We ran r2SCAN on monoclinic Ba8In8O19 (space group Cm, monoclinic) and found that its E_form is -2.3 eV/atom. We ran RPBE on orthorhombic HgIn4Se3(010) surface (space group Pmn21, orthorhombic) (remark: relaxed again to a volume 14% larger than its try's) and found that its E_ads(H) from RPBE is 0.59 eV. When monoclinic Li2V12O29 (space group C2/m, monoclinic) is calculated with r2SCAN+U, the E_form is -2.3 eV/atom. We ran r2SCAN+U on α-MnMoO4-type CrVO4(001) surface (space group C2/m, monoclinic) and found that its surface energy is 0.9 J/m^2. We ran r2SCAN+rVV10 on rhombohedral AgNb4S8 (space group R3m, rhombohedral) and found that its E_form is -1.1 eV/atom. We ran r2SCAN on tetragonal Fe8Zn (space group I4/mmm, tetragonal) and found that its B0 is 163 GPa. We ran HSE06 on orthorhombic Y2TiO5 (space group Pnma, orthorhombic) and found that its calculated minimum vertical gap between the valence and conduction bands is 5.33 eV and its calculated band gap with SOC is 5.19 eV. As measured, Ag2SeO4 (Fddd) has a formation enthalpy of -420.5 kJ/mol (compiled standard enthalpy of formation). When Ag2SeO4 (space group Fddd) is calculated with r2SCAN+rVV10, the E_form is -0.6 eV/atom. We ran r2SCAN+rVV10 on orthorhombic Na2MgBr4(111) surface (space group Pbam, orthorhombic) and found that its ionization potential is 6.8 eV. When La12Ga20O47S (space group P1) is calculated with HSE06, the average volume per atom is 13 Å^3/atom. When RbFe2P2 (space group I4/mmm) is calculated with revTPSS, the ρ_calc is 4.67 g/cm3 and the DOS at the Fermi level is 0.67 per eV per atom. In the lab, Sr2ZnMoO6 (I4/m) shows a band gap of 2.7 eV (powder, diffuse reflectance). We ran HSE06 on Sr2ZnMoO6 (space group I4/m) and found that its calculated energy band gap is 3.8 eV.